Within PET-OMat-S (machine-learned potential), ordered Ga$_{0.5}$Al$_{0.5}$As$_{0.5}$Sb$_{0.5}$ (space group R3m) (+1% uniaxial strain along [0001]) is found to have a V/N of 26.8 A^3/atom.

Mo$_{3}$N$_{2}$ (space group R3m) was studied in PET-MAD-S 1.6 (machine-learned potential), where its V/N equals 11.2 A^3/atom.

Within PBEsol, Cs$_{2}$SiP$_{2}$ (space group Ibam) (-0.5% uniaxial strain along [010]) is found to have a V/N of 31.8 A^3/atom. Experimentally, unstrained Cs2SiP2 (Ibam) has a volume of 32.66 Å³/atom (diffraction).

AlFe$_{12}$V$_{3}$ (space group P$\bar{6}$m2) was studied in PBE, where its V/N equals 11.6 A^3/atom.

ordered Ba$_{0.5}$Ca$_{0.5}$ZrO$_{3}$ (space group P4/mmm) was studied in rigid-ion Morse (force field), where its V/N equals 14.4 A^3/atom.

Within PBEsol, RuSi2 (space group Fm-3m) is found to have a V/N of 14.9 A^3/atom.

Within PET-OMat-S (machine-learned potential), In$_{2}$NP (space group P3m1) is found to have a V/N of 21.0 A^3/atom.

Within PET-OMAD-S (machine-learned potential), MgZnO2 (space group P3m1) is found to have a V/N of 11.9 A^3/atom.